Compound  Space group  Case  Theory  Remark  Result  experiment
CoSbS  P213  -  PBE0  doubtful: the step to a band edge, which was taken from another method's bands, may not hold here  calculated smallest direct gap 2.265 eV  CoSbS (Pbca): band gap = 0.62 eV (single crystal, 10 K, absorption edge in optical conductivity)
Nb₅B₆  Cmmm  -  r2SCAN+rVV10+SOC  -  density of states within about 0.4 eV of the Fermi level 0.268 states/eV per atom  -
Ta₂Mo₂TiC₅  I4/mmm  -  SevenNet-l3i5 (machine-learned potential)  -  shear modulus (Hill average) 123.3 GPa; Young's modulus (Hill average) 324.5 GPa; elastic constant C11 462.2 GPa; elastic constant C12 284.7 GPa; elastic constant C13 158.1 GPa; elastic constant C33 525.1 GPa  -
TaPI  P6̄m2  P6̄m2 chemical order, 35% hetero-pairs  r2SCAN+D3(BJ)  -  density 8.087 g/cm³; mean distance to the nearest neighbour 2.621 Å; lattice constant a 3.636 Å; lattice constant c 24.31 Å  -